Simulation summary

According to LAK, Zn2GeSiN4 (No. 121) has a calculated lowest direct bandgap of 2.689 eV. According to r2SCAN, CdMgSSe (No. 160) (-0.75% biaxial strain in the (0001) plane) has an energy relative to the unstrained structure of 0.981 meV/atom and an average of the two in-plane principal stresses (tension taken as positive) of -0.729 GPa. According to PBEsol, MnMgP (No. 129) has a magnetic moment per atom of 0.5 μB per atom. At the HSE06 level, SnPt6Mg (No. 123) shows a calculated bandgap of 0.0 eV. According to PBEsol, delafossite YCuO2 (R-3m) (+1% biaxial strain in the (11-20) plane) (remark: without LO-TO splitting) has an ω_max(Γ) of 659 1/cm. At the r2SCAN level, NbAg3S3Se (No. 160) shows a direction-averaged hole mass mh (harmonic mean) of 0.744 m0. At the HSE06 level, chalcopyrite CdSnP2 (I-42d) shows a lattice parameter along the a axis of 5.933 Å, a c lattice constant of 11.59 Å, a mass density of 4.772 g cm⁻³, a mean nearest-neighbour (NN) spacing of 2.534 Å and a mean interatomic distance between cadmium and its 4 nearest neighbouring atoms of 2.581 Å. Experiment gives it a = 5.9, c = 11.513 Å (X-ray diffraction) and a density of 4.85 g/cm³ (chalcopyrite, 298 K, X-ray). According to DSH, antifluorite K2O has a calculated bandgap of 4.8 eV. At the GW (G₀W₀@HSE06) level, HfTlS2Cl (No. 11) (+3% uniaxial strain along [010], other dimensions held) shows a calculated lowest direct bandgap of 2.792 eV. At the r2SCAN level, Mo2ZrO8 (No. 15) (remark: without LO-TO splitting) shows an ω_max(Γ) of 1026 1/cm. At the PBEsol level, Sc3LuS4F4 (No. 107) (+0.75% biaxial strain in the (110) plane) shows a minimum optical phonon frequency ω_min at the Γ point (imaginary modes negative) of 87.88 1/cm. According to SevenNet-0 (machine-learned potential), SrAuF5 (P-1) has an E_f of -2.3 eV per atom.